{"compound": "Dy2IrAg", "space_group": "Fm-3m, no. 225", "method": "phonons alone in PBEsol, at 300 K", "electron MFP at 300 K [nm]": 8.3}
{"compound": "Nb3Ag", "space_group": "Pm-3n", "method": "r²SCAN+rVV10", "ρ_calc [g/cm3]": 9.09, "decomposition energy (negative if stable) [meV atom⁻¹]": 192, "E_coh [eV per atom]": 5.68, "DOS(EF) [per eV per atom]": 1.20}
{"compound": "MgHf2CoNi2Sb3", "space_group": "P3m1, no. 156", "system": "gap: HSE06, wavelength: 365, period: 100, width: 30, height: 200", "method": "Meep, on r²SCAN with the gap of HSE06", "remark": "a lower bound", "extinction ratio of the wire grid at 365 nm [dB]": 67.0}
{"compound": "LiCaPO4", "space_group": "P63, no. 173", "method": "DD-r²SCANH", "energy by which the lowest direct gap exceeds the band gap with the DD-r2SCANH functional [eV]": 0.00}
{"compound": "LiY2AlB8", "space_group": "Amm2, no. 38", "method": "r²SCAN", "ρ_calc [g/cm3]": 4.08, "E_coh [eV per atom]": 5.78, "DOS(EF) [per eV per atom]": 0.154}
{"compound": "RbCu2VTe4", "space_group": "Ama2, no. 40", "method": "r²SCAN", "average volume per atom [Å³/atom]": 30.8}
{"compound": "Fe2O3", "space_group": "Pna21, no. 33", "method": "r²SCAN+U", "formation energy per atom [eV per atom]": -1.67, "measured": "formation enthalpy -797.9 kJ/mol (acid solution calorimetry)"}
{"compound": "Al2SnSe(110) surface", "space_group": "I-42d, no. 122", "method": "r²SCAN", "γ_surf [J/m²]": 0.58}